First-principles data

Compound, Functional, V/N [Å³/atom], measured
hcp Cr, LDA, 11.2, Cr (Im-3m): volume = 11.99 Å³/atom (diffraction)